Simulation summary

Compound, Symmetry, System, Method, V/N [A^3/atom], measured
monoclinic WNiPt3, Cm, -, r²SCAN, 14.4, -
tetragonal AgCuSc2S4, I-42m, -, HSE, 22.7, -
rhombohedral Ta2W3Mn, R-3m, -, r2SCAN+rVV10, 16.3, -
Ag2CuTaTe4, P-42m, -, PET-OMAD-S (machine-learned potential), 29.3, -
CdRhNiPb, F-43m, -, DFT-LDA, 15.8, -
hexagonal BaNiSe3, P6_3/mmc, -, PET-OMAD-S (machine-learned potential), 22.8, -
B19 WIr, -, -, rVV10, 15.6, volume 14.78 Å³/atom (diffraction)
IrAsTe, Pmn21, -, DFT-LDA, 20.2, -
cubic ordered Cd0.75Zn0.25S, P-43m, at 3 GPa, Stillinger-Weber (force field), 22.5, -
orthorhombic CaAl2Te4, Cccm, -, r²SCAN, 32.2, -
AuAsTe4, C2/m, +0.75% uniaxial strain along [100], MACE-MPA-0 (machine-learned potential), 27.6, -
tetragonal Al3PAs2, I-4m2, -, PET-OMat-S (machine-learned potential), 22.6, -
Cs2KAlCl6, Fm-3m, -, PET-OMAD-S (machine-learned potential), 29.3, -
tetragonal SrPdGa3, I4mm, -, r2SCAN-L, 20.7, -
rhombohedral ScZn3GaSe6, R3m, -, HSE06+D3(BJ), 22.7, -
trigonal TaTi3C2N2, P3m1, -, PET-OMAD-S (machine-learned potential), 10.3, -